{"formula": "SrCd2Sb2", "sg": "P-3m1", "xc": "HSE06+D3", "lattice constant a [Å]": 4.660, "lattice constant c [Å]": 7.656, "experiment": "a = 4.709, c = 7.822 Å (diffraction)"}
{"formula": "fcc strontium", "xc": "HSE06", "net moment [μB per atom]": 0.16}
{"formula": "marcasite-type ruthenium diantimonide", "xc": "rev-vdW-DF2", "volume [Å³ per atom]": 21.6, "experiment": "volume 21.05 Å³/atom (diffraction)"}
{"formula": "PbVO2(SeO3)F", "sg": "Pbca", "xc": "PBE+D3", "volume [Å³ per atom]": 14.6, "experiment": "volume 14.46 Å³/atom (293 K, diffraction)"}
{"formula": "rocksalt titanium nitride", "xc": "r2SCAN+D3", "remark": "the same as its TO mode, since it is a metal in this method", "LO phonon at Γ [cm⁻¹]": 537}
{"formula": "Y3Fe5O12", "sg": "Ia-3d", "case": "on the r2SCAN+U structure", "xc": "HLE17", "theoretical band gap [eV]": 1.90, "experiment": "band gap 2.8 eV"}
{"formula": "lanthanum hexaboride", "sg": "Pm-3m", "xc": "HSE06", "isotropic shear modulus [GPa]": 136, "isotropic Young's modulus [GPa]": 326, "isotropic Poisson's ratio": 0.203, "elastic constant C11 [GPa]": 497, "elastic constant C12 [GPa]": 25.9, "elastic constant C13 [GPa]": 25.9, "experiment": "Young's modulus 479 GPa (298 K), Poisson's ratio 0.2, C11 453.3 GPa (single crystal, 300 K, sound velocity), C12 18 GPa (single crystal, 200 K, ultrasonic)"}
{"formula": "Heusler Co2TiAl", "xc": "r2SCAN+D3", "volume [Å³ per atom]": 12.1}
{"formula": "orthorhombic BaZn2As2", "xc": "HSEsol", "lattice constant a [Å]": 9.935, "lattice constant b [Å]": 4.211, "lattice constant c [Å]": 10.785, "experiment": "a = 10.01, b = 4.246, c = 10.91 Å (diffraction, on the paper's own axes)"}
{"formula": "sodium beta-alumina", "sg": "P6_3/mmc", "xc": "r2SCANh", "lattice constant a [Å]": 5.581, "lattice constant c [Å]": 22.529, "experiment": "a = 5.602, c = 22.626 Å (diaoyudaoite, single crystal)"}
{"formula": "zincospiroffite (Zn2Te3O8)", "xc": "r2SCAN0", "lattice constant a [Å]": 12.645, "lattice constant b [Å]": 5.161, "lattice constant c [Å]": 11.793, "cell angle β [degrees]": 99.61, "experiment": "a = 12.681, b = 5.2, c = 11.786 Å (single crystal, single-crystal X-ray diffraction, on the paper's own axes)"}
{"formula": "delafossite copper indium oxide", "sg": "R-3m", "xc": "revTPSS", "lattice constant a [Å]": 3.314, "lattice constant c [Å]": 17.410, "experiment": "a = 3.292, c = 17.388 Å (delafossite)"}